Calculated properties

When BePbAs2 (R3m) (uniaxial strain ∥ [11-20]: -3.6%) is calculated with WC, the density of electronic states g(E) within roughly 0.2 eV on either side of the Fermi level is 0.150 states/eV per atom and the average v_F is 5.907 10⁵ m/s.
We ran PBEsol on fcc Ca (uniaxial strain ∥ [001]: -3%) and found that its density of electronic states g(E) within roughly 0.2 eV on either side of the Fermi level is 1.306 states/eV per atom.
We ran LDA on IrCoGeSi (P21) (+2% uniaxial strain along [001]) (remark: doubtful: the average over energy may be far from the value at the Fermi level itself, and can even change the other way) and found that its density of electronic states g(E) within roughly 0.2 eV on either side of the Fermi level is 0.342 states/eV per atom.
When Au3In (Pm-3m) is calculated with r2SCAN, the density of electronic states g(E) within roughly 0.2 eV on either side of the Fermi level is 0.298 states/eV per atom and the average v_F is 12.48 10⁵ m/s.
When Mg2GeZnS4 (P4mm) is calculated with TPSS, the density of electronic states g(E) within roughly 0.2 eV on either side of the Fermi level is 0.040 states/eV per atom.
We ran LDA on Cu and found that its density of electronic states g(E) within roughly 0.2 eV on either side of the Fermi level is 0.287 states/eV per atom, its average v_F is 11.19 10⁵ m/s, its Drude plasma energy ħω_p averaged over directions is 9.301 eV and its orientationally averaged ρλ figure of merit is 6.396 10⁻¹⁶ Ω m². In the lab, it shows a plasma energy of 8.9 eV.
We ran PBE on TiSi (P63/mmc) and found that its density of electronic states g(E) within roughly 0.2 eV on either side of the Fermi level is 0.263 states/eV per atom.
When a sheet of TaTeSe (+2.4% uniaxial strain in its plane, at right angles to a shortest lattice vector) is calculated with LDA, the density of electronic states g(E) within roughly 0.2 eV on either side of the Fermi level is 0.918 states/eV per atom.
We ran LDA on Ti2CrCN2 (P-3m1) and found that its density of electronic states g(E) within roughly 0.2 eV on either side of the Fermi level is 0.303 states/eV per atom, its spin polarization near the Fermi level is -16.99 % and its highest spin magnetic moment among all atomic sites is 2.378 μB.
We ran RPBE on TiTaC2 (R-3m) ((0001) biaxial strain, ε = +1%) and found that its density of electronic states g(E) within roughly 0.2 eV on either side of the Fermi level is 0.296 states/eV per atom and its average v_F is 6.693 10⁵ m/s.
When LaFeO3 (Pm-3m) (under 3 GPa) is calculated with WC, the density of electronic states g(E) within roughly 0.2 eV on either side of the Fermi level is 0.440 states/eV per atom, the spin polarization near the Fermi level is -58.23 % and the highest spin magnetic moment among all atomic sites is 2.575 μB. Measurements on LaFeO3 (orthorhombic perovskite, Pnma) at ambient pressure find an ordered moment of 4.6 μB (for Fe).
When TaNbN2 (P-6m2) (at 6 GPa) is calculated with r2SCAN, the density of electronic states g(E) within roughly 0.2 eV on either side of the Fermi level is 0.047 states/eV per atom.
We ran PBEsol on WRuIrCo (Pmmm) (uniaxial strain ∥ [100]: -1.5%) and found that its density of electronic states g(E) within roughly 0.2 eV on either side of the Fermi level is 0.528 states/eV per atom, its average v_F is 4.663 10⁵ m/s, its energy difference ΔE with respect to the unstrained lattice is 3.401 meV/atom and its uniaxial stress σ (positive in tension) is -5.438 GPa.
We ran vdW-DF-C09 on NbSSe (P63mc) (under 1 GPa) and found that its density of electronic states g(E) within roughly 0.2 eV on either side of the Fermi level is 0.962 states/eV per atom.
When AgAlO2 (I4mm) (under 8 GPa) is calculated with r2SCAN+rVV10, the density of electronic states g(E) within roughly 0.2 eV on either side of the Fermi level is 0.188 states/eV per atom and the average v_F is 3.278 10⁵ m/s.
We ran r2SCAN on hexagonal close-packed Pd (under 6 GPa) and found that its density of electronic states g(E) within roughly 0.2 eV on either side of the Fermi level is 2.087 states/eV per atom and its average v_F is 2.508 10⁵ m/s.
When MnFeNi6 (Fm-3m) is calculated with PBE, the density of electronic states g(E) within roughly 0.2 eV on either side of the Fermi level is 0.739 states/eV per atom, the spin polarization near the Fermi level is -39.11 %, the shear modulus (VRH average) is 98.22 GPa, the modulus of elasticity (Hill average) is 250.9 GPa, the elastic stiffness coefficient c11 is 269.6 GPa and the elastic stiffness coefficient c12 is 146.7 GPa.
When Au (+1.6% biaxial strain in (001), no Poisson relaxation) is calculated with revPBE, the density of electronic states g(E) within roughly 0.2 eV on either side of the Fermi level is 0.293 states/eV per atom, the average v_F is 13.47 10⁵ m/s, the energy difference ΔE with respect to the unstrained lattice is 8.380 meV/atom and the ⟨σ_∥⟩ (tension positive) is 4.316 GPa.
We ran PBEsol on Nb (under 5 GPa) and found that its density of electronic states g(E) within roughly 0.2 eV on either side of the Fermi level is 1.448 states/eV per atom, its average v_F is 5.851 10⁵ m/s and its melting temperature is 2821 K. As measured, Nb (Im-3m) at ambient pressure has a melting point of 2468 °C (annealed).
We ran PBE on Al and found that its density of electronic states g(E) within roughly 0.2 eV on either side of the Fermi level is 0.394 states/eV per atom, its energy relative to hcp is -32.96 meV/atom, its shear modulus (VRH average) is 36.51 GPa, its modulus of elasticity (Hill average) is 95.89 GPa, its Poisson's ratio (Voigt–Reuss–Hill average) is 0.313 and its v_L (polycrystal) is 6.996 km s⁻¹. Measurements on it find a shear modulus of 26.1 GPa (fcc, polycrystal), a Young's modulus of 69 GPa (bulk), a Poisson's ratio of 0.33 (cast) and a longitudinal speed of sound of 6260 m/s (from measured elastic properties).
We ran LDA on SrTi3O6 (P4/mmm) and found that its density of electronic states g(E) within roughly 0.2 eV on either side of the Fermi level is 0.563 states/eV per atom, its spin polarization near the Fermi level is 74.69 % and its highest spin magnetic moment among all atomic sites is 1.019 μB.
We ran r2SCAN on TaGa3 (I4/mmm) (at 3 GPa) and found that its density of electronic states g(E) within roughly 0.2 eV on either side of the Fermi level is 0.144 states/eV per atom.
When Fe3AlH (Pm-3m) is calculated with PBEsol, the density of electronic states g(E) within roughly 0.2 eV on either side of the Fermi level is 0.738 states/eV per atom, the spin polarization near the Fermi level is -80.61 % and the highest spin magnetic moment among all atomic sites is 2.062 μB.
We ran PBE on L11 PtAg (R-3m) and found that its density of electronic states g(E) within roughly 0.2 eV on either side of the Fermi level is 0.397 states/eV per atom and its average v_F is 8.467 10⁵ m/s.